Simulation summary

Fe2CuNi (P3m1) | DFT-PBE | net magnetic moment 1.4 μB per atom
fluorite-type PtSn2 | MACE-MPA-0 (machine-learned potential) | shear modulus (Hill average) 23.66 GPa | Young's modulus (Hill average) 64.86 GPa | elastic constant C11 132.1 GPa | elastic constant C12 59.40 GPa | elastic constant C44 17.63 GPa
Sn11Si (Cm) | rev-vdW-DF2 (remark: doubtful: it includes the strain energy of another functional's geometry) | formation energy 0.0 eV per atom
ScInGa2O6 (R3), +0.75% biaxial strain in the (0001) plane | DFT-PBE | energy relative to the unstrained cell 1.285 meV/atom | mean in-plane stress, positive in tension 2.655 GPa
Fe4Co3Pt (P4/mmm) | DFT-PBEsol | net magnetic moment 2.1 μB per atom
PtNi3 (Pmmm) | WC | calculated band gap 0.0 eV
ordered In0.5Ga0.5Se, isolated sheet | DFT-PBEsol | lattice constant a 3.862 Å | mean distance to the nearest neighbour 2.554 Å | height between the outermost atoms 5.093 Å
Ge3Si (R3m), +2.4% biaxial strain in the (11-20) plane | SevenNet-0 (machine-learned potential) | energy relative to the unstrained cell 7.113 meV/atom | mean in-plane stress, positive in tension 2.033 GPa
Cs4SnS4 (P-43m) | PET-MAD-S 1.6 (machine-learned potential) | volume 38 Å³ per atom
defect chalcopyrite cadmium gallium selenide | HSE06@PBE | calculated band gap 2.3 eV [measured: band gap = 2.43 eV (single crystal, photoelectric measurements)]
AlGa3B4N4Sb4 (P-6m2) | r²SCAN+rVV10 | calculated band gap 0.0 eV
ordered Sn0.5Ge0.5N (Ima2), -1% biaxial strain in the (001) plane | PET-OMAD-S+D3(BJ) (machine-learned potential) | energy relative to the unstrained cell 2.119 meV/atom | mean in-plane stress, positive in tension -2.567 GPa
Al2O3 (R-3), +1% uniaxial strain along [0001] | MACE-MPA-0+D3(BJ) (machine-learned potential) | volume 9 Å³ per atom [measured: unstrained Al2O3 (R-3c): volume = 8.47 Å³/atom (diffraction)]
ordered Hf0.5Zr0.5O2 (P-4m2), +2% uniaxial strain along [100] | r²SCAN0 | calculated smallest direct gap 7.026 eV
Cu2ZnHfSe4 (I-4), -2% uniaxial strain along [001] | DFT-PBEsol | volume 22 Å³ per atom
Cu2SnP2Cl2 (Fmm2) | PET-OMAD-S (machine-learned potential) (remark: doubtful: it includes the strain energy of another functional's geometry) | formation energy -0.2 eV per atom